Computed values

* MnK2O2 in C2221, no. 20: DFT (r2SCAN) formation energy from the elements -1.54 eV per atom
* CrCoSm2O6 in P21/c, no. 14: DFT (r2SCAN) formation energy from the elements -2.88 eV per atom
* rocksalt ScS: r2SCAN+D4 formation energy from the elements -2.16 eV per atom; vs experimental value: formation enthalpy = -413 kJ/mol, or -2.14 eV/atom (powder, 298 K, mass-loss Knudsen effusion)
* Mn3Cr2O6 in C2/m: r2SCAN+U formation energy from the elements -2.12 eV per atom
* ZrCu3Cs2F12 in R-3m, no. 166: DFT (r2SCAN) formation energy from the elements -2.76 eV per atom
* W6Ni3Si4 in C2/m: DFT (r2SCAN) formation energy from the elements -0.27 eV per atom
* Pt4Mg9Ge in P63/mmc, no. 194: DFT (r2SCAN) formation energy from the elements -0.66 eV per atom
* GaCu2Se2I in P-4m2, no. 115: r2SCAN+rVV10 formation energy from the elements -0.41 eV per atom
* Tc2V2O9 in Immm, no. 71: r2SCAN+U formation energy from the elements -2.00 eV per atom
* EuIrGe in Pnma: DFT (r2SCAN) formation energy from the elements -0.72 eV per atom
* ZnRe2O8 in P-3m1: optB86b-vdW formation energy from the elements -1.69 eV per atom
* FeNaKO3 in Cmcm, no. 63: r2SCAN+U formation energy from the elements -1.61 eV per atom
* Sc2CF2 in Pmmn, no. 59: r2SCAN+rVV10 formation energy from the elements -2.67 eV per atom
* Na2FeNbO6 in P21/c: DFT-PBE formation energy from the elements -1.84 eV per atom
* Fe2Th2Si2C in C2/m, no. 12: DFT (r2SCAN) formation energy from the elements -0.53 eV per atom
* EuRhB in P4/nmm: DFT (r2SCAN) formation energy from the elements -0.54 eV per atom
* ZrAg2BaSe4 in P2, no. 3: DFT (r2SCAN) formation energy from the elements -1.19 eV per atom
* HfO2 in Pmn21, no. 31: DFT (r2SCAN) formation energy from the elements -3.80 eV per atom; vs experimental value: HfO2 (phase not stated): formation enthalpy = -271.1 kcal/mol (298 K)
* PdMgTe in F-43m, no. 216: DFT (r2SCAN) formation energy from the elements -0.74 eV per atom
* (C2H7N)(C2N2S4) in P1, no. 1: r2SCAN+D4 formation energy from the elements 0.08 eV per atom
* ZrSrO3 in Imma, no. 74: DFT (r2SCAN) formation energy from the elements -3.59 eV per atom; vs experimental value: ZrSrO3 (orthorhombic perovskite, Pnma): formation enthalpy = -1768 kJ/mol, or -3.664 eV/atom (powder, 298.15 K, emf third-law analysis combined with binary oxide data)
* Rb2PtBr5 in I4/mmm: r2SCAN+rVV10 formation energy from the elements -1.21 eV per atom
* Dy3CuSiSe7 in P63: r2SCANh formation energy from the elements -1.59 eV per atom
* ordered PBr0.5Cl3.5 in P21, no. 4: DFT (r2SCAN) formation energy from the elements -0.70 eV per atom